Simulation summary

TiTaGaC (space group P-3m1); DFT-PBEsol; electronic DOS in a window of about ±0.2 eV centered on the Fermi energy: 0.289 states/eV per atom; Voigt–Reuss–Hill shear modulus: 123.0 GPa; modulus of elasticity (Hill average): 300.2 GPa; stiffness matrix element C11: 343.3 GPa; stiffness matrix element C12: 96.89 GPa; stiffness matrix element C13: 106.0 GPa
BiSb3STe5 (space group Pm); r2SCAN+D3(BJ)-ATM+SOC (remark: doubtful: it includes the strain energy of another functional's geometry); formation energy: -0.16 eV/atom
half-Heusler NbIrGe; r2SCANh; volume per atom: 17.8 A^3/atom [expt.: NbIrGe (Pnma): volume 15.52 Å³/atom (diffraction)]
PdRhIn2 (space group P4/mmm); PET-OMat-S (machine-learned potential); stiffness matrix element C44: 57.53 GPa; VRH Poisson's ratio: 0.370; polycrystalline longitudinal sound velocity: 4.080 km/s; transverse acoustic velocity v_T in polycrystalline form: 1.853 km/s; elastic Debye temperature θ_D: 239.5 K
3C-aluminum nitride; PBE0; theoretical band gap E_g: 5.28 eV [expt.: band gap 5.34 eV (zinc blende, indirect)]
GaAlBP3 (space group P3m1), +1.5% biaxial strain in the (0001) plane, other dimensions held; DFT-PBEsol; strain energy E_s: 5.266 meV/atom; average of the two in-plane principal stresses (tension taken as positive): 3.183 GPa
Ba2MgInZn2Ga4 (space group C222), -0.5% biaxial strain in the (001) plane; TASK (remark: doubtful); electronic DOS in a window of about ±0.2 eV centered on the Fermi energy: 0.357 states/eV per atom
Ta2NiAl3 (space group P6_3/mmc); HSEsol+SOC; volume per atom: 14.3 A^3/atom
VMoNbS6 (space group Cm), +1% biaxial strain in the (001) plane; DFT (LDA); electronic DOS in a window of about ±0.2 eV centered on the Fermi energy: 0.461 states/eV per atom; strain energy E_s: 3.028 meV/atom; average of the two in-plane principal stresses (tension taken as positive): 2.503 GPa
BaPdO3 (space group C2/m); DFT (LDA) (remark: doubtful: it includes the strain energy of another functional's geometry); formation energy: -1.84 eV/atom
Mo2Ag2Cu (space group I4mm); v2-sregTM; electronic DOS in a window of about ±0.2 eV centered on the Fermi energy: 0.689 states/eV per atom
Al4BAs5 (space group R3m); DFT-r2SCAN; directional harmonic mean hole mass ⟨1/m_h*⟩⁻¹: 0.214 m₀